crystal, symmetry, case, theory, volume [Å³ per atom], experiment
B4 MgS, -, -, DFT-PBE, 23.0, MgS (Fm-3m): volume = 17.61 Å³/atom (diffraction)
Na2O, Pnma, -, revPBE+D3, 13.2, Na2O (Fm-3m): volume = 14.25 Å³/atom (diffraction)
SnSi3O8, C2/m, +1% biaxial strain in the (100) plane, DFT-PBE, 9.2, -
Ti4IrPd3 intermetallic, P4/mmm, -, DFT-PBE, 15.8, -